## VCrReMn (P4/nmm), no spin
r2SCAN results
ΔH_f: 0.03 eV/atom

## AlCrO2(OH)2 (Pm, no. 6)
PBEsol+U+V (U and V by linear response) results
largest atomic magnetic moment from PBEsol+U+V: 2.46 μB

## YCo3ZnB (P6/mmm, no. 191)
r2SCAN results
atomic volume: 12.7 Å³/atom

## Na2Li4S3 (I4/mmm)
r2SCAN+rVV10 results
ΔH_f: -1.44 eV/atom

## double perovskite Ba2MgUO6
HSE06 with spin-orbit coupling results
E_g,dir − E_g (HSE06+SOC): 0.01 eV
spin–orbit lowering of the HSE06 gap E_g: 0.31 eV

## Cs2LiCr3F10 (C2/m, no. 12)
r2SCAN+U results
atomic volume: 15.6 Å³/atom

## Rh2TiAl (Fm-3m, no. 225)
the RPA on formation and cohesion (on PBEsol's orbitals) results
atomisation energy per atom within the random phase approximation (RPA): 5.59 eV/atom

## Sc4AsP2 (C2/c, no. 15)
HSE06 results
calculated band gap E_g: 0.00 eV

## palladium dioxide (P-3m1, no. 164)
r2SCAN+rVV10 results
ΔH_f: -0.47 eV/atom

## Rb2TlGaTe4 (C2/c)
r2SCAN results
magnetization M: 0.00 μB/atom

## K2Cd3Sn2 (I213, no. 199), NSP calculation
r2SCAN results
calculated band gap E_g: 0.00 eV

## Hf3Zr5Si8O32 (P2, no. 3)
r2SCAN results
calculated band gap E_g: 5.31 eV

## PbThF6 (P-62c, no. 190)
r2SCAN+rVV10 results
magnetization M: 0.00 μB/atom

## CsYMnTe3 (Cmcm, no. 63)
r2SCAN+rVV10 results
calculated band gap E_g: 1.75 eV

## copper metasilicate (C2/c, no. 15)
rev-vdW-DF2 results
atomic volume: 10.5 Å³/atom
lab value: CuSiO3 (R-3): volume = 15.50 Å³/atom (diffraction)

## Hf2PtCu (Fm-3m)
r2SCAN results
crystallographic density D_x: 14.57 g/cm³
cohesive energy: 6.15 eV/atom
electronic density of states at the Fermi level N(E_F): 0.94 per eV per atom

## rubidium calcium tantalate (P4/mmm, no. 123)
r2SCAN+rVV10 results
crystallographic density D_x: 6.34 g/cm³
energy relative to the most stable decomposition products: 44 meV/atom
cohesive energy: 6.86 eV/atom

## ThMgAl (I4/mmm, no. 139)
r2SCAN results
atomic volume: 25.3 Å³/atom

## silver bismuth telluride (R-3m, no. 166)
r2SCAN+rVV10 results
atomic volume: 29.0 Å³/atom
lab value: AgBiTe2 (P-3m1): volume = 29.89 Å³/atom (diffraction)

## CrOsO4 (Pnc2, no. 30)
a study of an altermagnet's splitting in HSE06 (with r2SCAN+U's k-mesh correction) results
HSE06 mean altermagnetic band splitting: 0.038 eV

## Al3BO6 (Pmn21, no. 31)
HSE06 results
atomic volume: 8.3 Å³/atom

## Ho3TaN4 (Pm-3m, no. 221)
r2SCAN results
atomic volume: 13.1 Å³/atom

## Li4MnO3 (R-3m, no. 166)
r2SCAN results
maximum local magnetic moment: 4.23 μB
saturation magnetic polarisation J_s: 0.00 T
energy advantage of parallel spin alignment over the best alternative arrangement: -26 meV per magnetic atom

## Nb2WAu2 (P4/nmm, no. 129)
r2SCAN results
crystallographic density D_x: 14.66 g/cm³
energy relative to the most stable decomposition products: 91 meV/atom
cohesive energy: 5.59 eV/atom
electronic density of states at the Fermi level N(E_F): 0.48 per eV per atom

## Na2UF8 (I4/mmm, no. 139)
r2SCAN+U results
calculated smallest direct gap: 3.29 eV

## Hg3Te2I2 (Imma, no. 74)
r2SCAN+D3 results
magnetization M: 0.00 μB/atom

## NiAs-type chromium antimonide (P63/mmc, no. 194)
r2SCAN results
maximum local magnetic moment: 3.24 μB
saturation magnetic polarisation J_s: 0.00 T
magnitude of the spin polarization at the Fermi level: 0.0 %
energy advantage of parallel spin alignment over the best alternative arrangement: -80 meV per magnetic atom
lab value: ordered moment = 2.7 μB (hexagonal, for Cr, neutron diffraction)

## HfSnO4 (P-4m2, no. 115)
HSE06 results
calculated band gap E_g: 3.50 eV

## CoOsIr (P3m1, no. 156)
PBEsol results
maximum local magnetic moment: 1.57 μB
saturation magnetic polarisation J_s: 0.02 T
magnitude of the spin polarization at the Fermi level: 2 %
energy advantage of parallel spin alignment over the best alternative arrangement: -40 meV per magnetic atom

## YHS (P63/mmc, no. 194)
HSEsol results
magnetization M: 0.00 μB/atom

## Mg4Mn2SiO8 (I4/mmm)
r2SCAN+U results
magnetization M: 0.00 μB/atom

## Rb4BaS3 (Cmcm, no. 63)
r2SCAN+rVV10 results
atomic volume: 47.7 Å³/atom